DFT results

crystal	space group	case	observed	functional	calculated bandgap energy [eV]
ordered W0.5Mo0.5O3	P4cc	+1.5% [001] uniaxial strain	-	AM05	0.68
β-silicon nitride	P6_3/m	under biaxial strain of -1.6% in the (0001) plane	unstrained Si3N4 (amorphous): band gap 5.0 eV (298 K)	HSE06@PBE	5.49
LaAlO3	I4/mcm	-	LaAlO3 (perovskite, R-3c): band gap 5.6 eV	HSE06 hybrid DFT	4.99
BaPbHf2O6	P4/mmm	+3.6% shear, axes [100] and [001]	-	HSE06@PBE	4.79
MnCoP	P-62m	-	-	rev-vdW-DF2	0.00
MgCuS2	P4mm	-	-	DFT-LDA	0.00
Li2CuCl3	P-3m1	using the Li2CuBr3 cell parameters	-	DFT (PBEsol)	1.65
rock-salt GaN	Fm-3m	-	GaN (hexagonal): band gap 3.4 eV (298 K, direct, approximate)	DFT-LDA	0.38
Ba2InSbTe5	Cmc2_1	-	-	DFT (PBEsol)	0.54
HfSnGeSiO8	P2	-	-	HSE06 hybrid DFT	4.18
YScInN3	P3m1	-	-	HSE06 hybrid DFT	2.24
lead metastannate	R32	-	PbSnO3 (Fd-3m): band gap 2.8 eV (powder, UV-vis diffuse reflectance)	HSE06 hybrid DFT	2.48
Ag2Cu3Se4	P-43m	under biaxial strain of -1.6% in the (001) plane	-	DFT (PBEsol)	0.00
alumotantite (aluminum tantalate)	-	-	-	WC	3.27
calcium hydride chloride	P4/nmm	-	-	GW (G0W0@LDA)	6.19
ZnPbS2	P4mm	-	-	HSE06 hybrid DFT	0.00
gold(I) bromide	P4_2/ncm	-	-	HSE06 hybrid DFT	2.16
Ba3ZrHf2O9	P4/mmm	+3% uniaxial strain along [001], other dimensions held	-	DFT-LDA	3.24
In4N2PSb	Cm	-	-	r2SCAN+SOC	0.00
wurtzite cadmium sulfide	P6_3mc	-	band gap 2.42 eV (wurtzite, at Γ)	HSE06@PBE	1.97
AlW3Mo4	P2	+2.4% shear, axes [010] and [100]	-	r2SCAN+rVV10	0.00
ordered Ge0.5Si2.5N4	R-3m	at 3 GPa	-	HSE06@PBE	3.76
ordered Ga0.75Al0.25Sb	P3m1	-	-	PBE+D3	0.00
SrZnPF	P4/nmm	-	-	HSE06@PBE	1.67